BaCoSnTe4 in I-4, No. 82
functional: PBE
net magnetic moment: 0.43 μB per atom

LiHTa2O6 in R3, No. 146, at a pressure of 20 GPa
functional: PBE
change in volume: -9.393 %

LaYCo8B2 in P6/mmm, No. 191
functional: PBE
lattice constant a: 5.061 Å
lattice constant c: 6.849 Å

tetrataenite (FeNi)
functional: PBEsol
net magnetic moment: 1.58 μB per atom
lab value: Fe0.5Ni0.5 (alloy, Fm-3m): saturation moment per atom = 1.56 μB (single crystal, 300 K, disordered, volume magnetization)

CuCrO2 in C2/m, No. 12, -0.5% isotropic strain within the (001) plane
functional: PBEsol
volume: 10.4 Å³ per atom
lab value: unstrained CuCrO2 (R-3m): volume = 10.91 Å³/atom (diffraction)

Pb2InVO6 in Pmm2, No. 25, +2% isotropic strain within the (001) plane
functional: rev-vdW-DF2
energy relative to the unstrained cell: 4.987 meV/atom
mean in-plane stress, positive in tension: 2.668 GPa

L10 FePd in P4/mmm, No. 123, at a pressure of 2.5 GPa
functional: PET-OMat-S (machine-learned potential)
lowest optical phonon at the zone centre (negative if imaginary): 200.6 cm⁻¹

D022 VNi3 in I4/mmm
functional: LDA
density of states within about 0.2 eV of the Fermi level: 0.644 states/eV per atom
mean Fermi velocity: 2.809 10⁵ m/s

K3Mo2O7Br in P63/mmc
functional: TPSS
hole mass (harmonic mean over directions): 7.253 m_e

CuPt-ordered Ga0.5Al0.5As in R3m, No. 160, -1.5% axial strain in the [0001] direction
functional: GLLB-SC
theoretical smallest direct gap: 1.345 eV

CsCl-type CsI in Pm-3m, No. 221
functional: PBE
density: 4.255 g/cm³
mean distance to the nearest neighbour: 4.038 Å
lattice constant a: 4.663 Å
mean distance from the Cs site to its 8 nearest neighbours: 4.038 Å
lab value: density = 4.51 g/cm³ (cubic, 298 K), a = 4.56 Å (CsCl type)

TaRuCN in Pmm2, No. 25, at a pressure of 4 GPa
functional: r2SCAN
density of states within about 0.2 eV of the Fermi level: 0.343 states/eV per atom
mean Fermi velocity: 2.817 10⁵ m/s

ordered Ga0.5In0.5N in Cm, No. 8
functional: PBE+D4
remark: doubtful: it includes the strain energy of another functional's geometry
energy relative to the P3m1 order: -18.84 meV/atom

ordered Hg0.5Zn0.5S in P3m1, No. 156, +0.8% isotropic strain within the (0001) plane
functional: PBE0@PBE
theoretical band gap: 1.97 eV

LiCaTl2 in F-43m, No. 216
functional: PBEsol
formation energy: -0.25 eV per atom

Cu6SnGe in Pmm2, +1.6% uniaxial strain along [010]
functional: PBE
longest distance from Ge to its first shell of neighbours: 2.817 Å
mean transverse strain: -0.598 %

AlN in P63/mmc
functional: r2SCAN+rVV10
volume: 15.3 Å³ per atom
lab value: AlN (P63mc): volume = 10.43 Å³/atom (diffraction)

In3Ga2As5 in Cm, -2% biaxial strain in the (100) plane
functional: PBE
energy relative to the unstrained cell: 8.022 meV/atom
mean in-plane stress, positive in tension: -2.268 GPa

Sb2S2Te in I4/mmm, at 4 GPa
functional: PBEsol
change in volume: -5.751 %

ordered Hf0.5Zr0.5Ge0.5Si0.5O4 in I-4, No. 82, -2.4% uniaxial deformation along [001], cell otherwise fixed
functional: r2SCAN
theoretical smallest direct gap: 5.154 eV

fluorite CeO2
functional: PBEsol
static dielectric constant: 28.7
lab value: static permittivity = 21.2

RuGe in Pm-3m, No. 221
functional: PBEsol
density: 10.68 g/cm³
mean distance to the nearest neighbour: 2.598 Å
lattice constant a: 3.000 Å
mean distance from the Ge site to its 8 nearest neighbours: 2.598 Å

GaAl2PAs2 in P3m1, No. 156, at a pressure of 2 GPa
functional: GW (G0W0@PBE)
theoretical smallest direct gap: 2.212 eV

rutile NiF2 in P4_2/mnm, No. 136
functional: MACE-MPA-0 (machine-learned potential)
lowest optical phonon at the zone centre (negative if imaginary): 26.25 cm⁻¹

ScInAl2O6 in P-3m1, No. 164, -2% axial strain in the [11-20] direction
functional: SevenNet-0 (machine-learned potential)
volume: 10.9 Å³ per atom

ordered Ga0.25In0.75N in Pmm2, No. 25
functional: PBE
volume: 14.4 Å³ per atom

NaMnAs in P4/nmm, No. 129, [110]–[001] shear strain: +6.75%
functional: PBE
mean distance to the nearest neighbour: 2.684 Å
shortest distance from Na to its first shell of neighbours: 3.014 Å
longest distance from Na to its first shell of neighbours: 3.794 Å

CrS2 in P-3m1, No. 164, +0.8% isotropic strain within the (0001) plane
functional: rev-vdW-DF2
net magnetic moment: 0.69 μB per atom

MnNiBi2 in P-3m1, No. 164
functional: SevenNet-l3i5 (machine-learned potential)
remark: without LO-TO splitting
highest zone-center phonon frequency: 152 cm⁻¹

ordered AgGa0.5Al0.5O2 in P-3m1, No. 164
functional: HSE06
theoretical smallest direct gap: 3.950 eV

Ag5PS4I2 in Amm2, No. 38, -1% isotropic strain within the (001) plane
functional: r2SCAN+D3(BJ)
volume: 23.5 Å³ per atom

MoSiC2 in P-4m2
functional: PBE
volume: 11.8 Å³ per atom